Simulation summary

crystal	symmetry	case	method	remark	result	lab value
Zr$_{4}$PtGa	I422	-	LDA	-	E$_{form}$ -0.64 eV atom⁻¹	-
GaAl$_{2}$B$_{2}$N$_{5}$	R3m	-	mTASK	-	calculated minimum vertical band gap 4.876 eV	-
Li$_{2}$HgCl$_{3}$I	P1	-	r²SCAN	-	volume per atom 28.1 Å^3/atom	-
Mg$_{3}$In$_{2}$O$_{6}$	R3m	-	r2SCAN+D3(BJ)-ATM	-	volume per atom 12.7 Å^3/atom	-
WCl$_{6}$	R$\bar{3}$	under an applied pressure of 8 GPa	revM11	-	calculated minimum vertical band gap 6.944 eV	-
SrPbP	P4/nmm	at 4.5 GPa	PBEsol	without LO-TO splitting	top zone-centre optical mode 341 cm^-1	-
AgInTe2	I-42d	-	r²SCAN	-	E$_{form}$ -0.37 eV atom⁻¹	formation enthalpy = -115 kJ/mol, or -0.298 eV per atom (at 298 K, by electromotive force measurements)
Cu$_{2}$SiO$_{3}$	Cmc2$_{1}$	(100) plane strained biaxially by +1.6%	HSE06+D3(BJ)	-	calculated minimum vertical band gap 2.716 eV; strain energy per atom 6.520 meV/atom; average in-plane normal stress (+ tensile, − compressive) 5.320 GPa	-